Mg5B4 (Pmmm), no spin
functional: r²SCAN
mean atomic volume: 13.9 Å³/atom

monoclinic Zn₂Ga₂O₅ (C2/m)
functional: r²SCAN
mean atomic volume: 10.2 Å³/atom

tetragonal Ni₃In₂Pb₅ (I4/mmm), ISPIN = 1
functional: r2SCAN+rVV10
mean atomic volume: 21.9 Å³/atom

triclinic FeScGeSe₅ (P-1)
functional: r2SCAN+rVV10
mean atomic volume: 24.2 Å³/atom

rhombohedral Ni₃GaAs₃ (R-3m)
functional: r2SCAN+rVV10
mean atomic volume: 14.2 Å³/atom

EuTa2S6 (P21/c)
functional: r²SCAN
mean atomic volume: 22.9 Å³/atom

RuVO5 (P2/c)
functional: r2SCAN+rVV10
mean atomic volume: 10.2 Å³/atom

tetragonal Pd₇Pt₆Cu₁₉ (P4/mmm)
functional: r²SCAN
mean atomic volume: 13.0 Å³/atom

monoclinic W₂SiO₆ (Cm)
functional: r²SCAN
mean atomic volume: 12.3 Å³/atom

monoclinic Sr₃Sc₃Sb₄ (P2/m)
functional: r²SCAN
mean atomic volume: 31.2 Å³/atom

triclinic Au₂Si₃Bi (P-1)
functional: r²SCAN
mean atomic volume: 22.3 Å³/atom

tetragonal Ti₂Co₂NiCuZnIn (P4/nmm)
functional: r²SCAN
mean atomic volume: 13.4 Å³/atom

orthorhombic Ta₂Mn₃Fe (Amm2)
functional: r²SCAN
mean atomic volume: 13.6 Å³/atom

monoclinic Sr₂Zn₂SiN₄ (Pc)
functional: r²SCAN
mean atomic volume: 14.2 Å³/atom

Gd2MoO5 (C2/m)
functional: r²SCAN
mean atomic volume: 13.7 Å³/atom

triclinic AlNb₃O₆ (P-1)
functional: r²SCAN
mean atomic volume: 12.7 Å³/atom

Er(OH)Se (Pnma)
functional: r2SCAN+rVV10
mean atomic volume: 15.8 Å³/atom

monoclinic IrWSe₅ (P2₁)
functional: r2SCAN+rVV10
mean atomic volume: 22.5 Å³/atom

orthorhombic tellurium trioxide (Fddd)
functional: r²SCAN
mean atomic volume: 14.0 Å³/atom
experiment: TeO3 (R-3c): volume = 11.27 Å³/atom (diffraction)

GeSb2Se6 (P-1)
functional: r2SCAN+rVV10
mean atomic volume: 28.2 Å³/atom

rhombohedral ScZrTa₃C₅ (R3m)
functional: r²SCAN
mean atomic volume: 11.7 Å³/atom

trigonal copper indium telluride (P-3m1), ISPIN = 1
functional: r2SCAN+rVV10
mean atomic volume: 30.4 Å³/atom
experiment: CuInTe2 (I-42d): volume = 29.33 Å³/atom (diffraction)

tetragonal platinum(II) sulfide (P4₂/m)
functional: HSE
mean atomic volume: 17.1 Å³/atom
experiment: PtS (P42/mmc): volume = 18.36 Å³/atom (diffraction)

Al2V2O7 (P-1)
functional: r²SCAN
mean atomic volume: 9.4 Å³/atom

Cu5C2S (P1)
functional: r²SCAN
mean atomic volume: 12.5 Å³/atom

Pt2IrO6 (P-31m)
functional: r2SCAN+rVV10
mean atomic volume: 11.4 Å³/atom

orthorhombic chlorine trifluoride (Cmc2₁)
functional: rev-vdW-DF2
mean atomic volume: 15.3 Å³/atom
experiment: ClF3 (P21/c): volume = 16.09 Å³/atom (diffraction)

monoclinic copper peroxide (C2/c)
functional: r2SCAN+U
mean atomic volume: 10.1 Å³/atom
experiment: CuO2 (Fmmm): volume = 18.93 Å³/atom (diffraction)

monoclinic Yb₂MoN₄ (P2₁/c)
functional: r²SCAN
mean atomic volume: 14.2 Å³/atom

TbInSiO5 (C2/c)
functional: r2SCAN+rVV10
mean atomic volume: 12.8 Å³/atom

trigonal Ge₂Si (P-3m1)
functional: r²SCAN
mean atomic volume: 21.8 Å³/atom

orthorhombic gallium antimonate (P2₁2₁2)
functional: r2SCAN+rVV10
mean atomic volume: 10.5 Å³/atom